At the rev-vdW-DF2 level, Mo3 S4 Se2 [P3m1, no. 156] shows a volume of 19 Å³/atom.
At the MACE-MPA-0+D3(BJ) (machine-learned potential) level, Mo2 Se3 Te1 [Pmm2, no. 25] (-0.75% isotropic strain within the (010) plane) shows a volume of 21 Å³/atom.
At the DFT (PBE) level, TiO2-II [Pbcn] shows a volume of 10 Å³/atom. Measurements on TiO2 (P42/mnm) find a volume of 10.38 Å³/atom (diffraction).
At the DFT (PBE) level, Co9 Fe1 [P$\bar{6}$m2, no. 187] shows a volume of 11 Å³/atom.
At the GFN1-xTB (tight binding) level, Nb2 Re1 S8 W1 [P$\bar{6}$m2, no. 187] shows a volume of 17 Å³/atom.
At the DFT (PBEsol) level, Si3 Sn1 [P3m1, no. 156] shows a volume of 23 Å³/atom.
According to DFT (LDA), NiCu [C2/m] (-2.4% uniaxial strain along [010]) has a volume of 10 Å³/atom.
According to DFT (PBEsol), Ag1 Al2 Co1 [P4/mmm, no. 123] (AFM, alternating (100) planes) has a volume of 14 Å³/atom.
At the PBE+D3(BJ) level, CuPt-ordered GaAlAs$_{2}$ (+1.5% strain applied along the [1$\bar{1}$00] axis) shows a volume of 23 Å³/atom.
According to DFT (LDA), rock-salt CrN (remark: not the ground state; doubtful) has a volume of 8 Å³/atom. When it is measured, the volume is 8.92 Å³/atom (diffraction).
At the SevenNet-l3i5 (machine-learned potential) level, C4 Ge1 Si3 Sn2 [Cm, no. 8] shows a volume of 15 Å³/atom.
According to DFT (PBEsol), brannerite-type ZnV$_{2}$O$_{6}$ [C2/m, no. 12] (-0.8% isotropic strain within the (001) plane) has a volume of 11 Å³/atom. In the lab, unstrained ZnV2O6 (C2) shows a volume of 11.07 Å³/atom (diffraction).
At the MACE-MPA-0 (machine-learned potential) level, C1 Cr1 Mo2 N2 [Imm2, no. 44] shows a volume of 10 Å³/atom.
At the DFT (PBEsol) level, B6 Mo5 [Cmmm, no. 65] (+1% isotropic strain within the (010) plane) shows a volume of 10 Å³/atom.
At the rev-vdW-DF2 level, Ge2 In1 Ta1 Te8 [Cm, no. 8] (+1.5% strain applied along the [010] axis) shows a volume of 31 Å³/atom.
According to GFN1-xTB (tight binding), Ge5 Si1 [Imm2, no. 44] has a volume of 24 Å³/atom.
According to PBE+U, La2 Mn2 O7 Y1 [Cmcm, no. 63] has a volume of 14 Å³/atom.
At the DFT (PBE) level, Mn2 Pd1 Zn1 [P4/mmm, no. 123] (+0.5% isotropic strain within the (001) plane) shows a volume of 15 Å³/atom.
According to DFT (r2SCAN), Hf1 Se4 Sn1 [P4/mmm, no. 123] (at 4 gigapascals) has a volume of 23 Å³/atom.
According to DFT (PBE), Al5 Bi1 Sb4 [I$\bar{4}$m2, no. 119] has a volume of 31 Å³/atom.
At the DFT (PBE) level, Al1 Ga3 N4 [R$\bar{3}$m, no. 166] (-0.75% isotropic strain within the (0001) plane) shows a volume of 9 Å³/atom.
At the DFT (PBEsol) level, In4P3As [R3m] (-2% biaxial strain in the (0001) plane) shows a volume of 25 Å³/atom.
According to AM05, Ba1 Cl1 F1 [P4/nmm, no. 129] (-1% isotropic strain within the (100) plane) has a volume of 23 Å³/atom. When unstrained Ba1 Cl1 F1 (P4/nmm) is measured, the volume is 23.25 Å³/atom (diffraction).
According to PET-OMat-S (machine-learned potential), Ag1 Mo1 [P2$_{1}$/m, no. 11] has a volume of 17 Å³/atom.
According to MACE-MPA-0 (machine-learned potential), O5 V1 W1 [I4mm, no. 107] has a volume of 17 Å³/atom.
At the DFT (PBE) level, Ca1 Co1 P1 [I4$_{1}$md, no. 109] shows a volume of 17 Å³/atom.
At the DFT (PBEsol) level, O2 Zr1 [Pbcn, no. 60] shows a volume of 12 Å³/atom. Experiment gives O2 Zr1 (P21/c) a volume of 11.74 Å³/atom (diffraction).
According to DFT (r2SCAN), Ge1 Li2 Mo1 O6 [R$\bar{3}$, no. 148] (at 8 gigapascals) has a volume of 9 Å³/atom.
According to DFT (LDA), Pb3Se2Te [C2/m] (Immm order) has a volume of 29 Å³/atom.
At the DFT (r2SCAN) level, Ta1 Zr1 [P$\bar{3}$m1, no. 164] shows a volume of 21 Å³/atom.
At the DFT (PBE) level, InGa2As3 [P63mc] shows a volume of 26 Å³/atom.
At the DFT (PBE) level, Al2 La1 Lu1 O6 [P4/mmm, no. 123] (at 1.5 gigapascals) shows a volume of 10 Å³/atom.